DFT results

orthorhombic In₃SbAs₂ (Imm2)
functional: PBEsol
formation energy: -0.14 eV/atom

tetragonal Sr₂TiRuO₆ (P4/mmm)
functional: LDA
formation energy: -3.01 eV/atom

orthorhombic BAlNSb (Pmm2), external pressure of 9 GPa
functional: PET-MAD-S 1.6 (machine-learned potential)
volume: 13.4 Å³/atom

Ni8In3Bi (P-6m2)
functional: vdW-DF-C09
volume: 14.0 Å³/atom

trigonal TiNbS₃Te (P3m1), in the TiReS₃Te lattice
functional: PBE
density of states within about 0.2 eV of the Fermi level: 0.753 states/eV per atom

hexagonal MoSi₂ (P6/mmm)
functional: revPBE
density of states at the Fermi level: 0.501 states/eV per atom
energy relative to the P6222 structure: 617.1 meV/atom

alpha-Al₂O₃, external pressure of 15 GPa
functional: PBE
volume: 8.3 Å³/atom
measured: Al2O3 (R-3c) at ambient pressure: volume = 8.47 Å³/atom (300 K, diffraction)

orthorhombic NiSi (Pmmn), under biaxial strain of +2.4% in the (100) plane
functional: PBEsol
lowest optical phonon at the zone centre (negative if imaginary): 168.2 cm⁻¹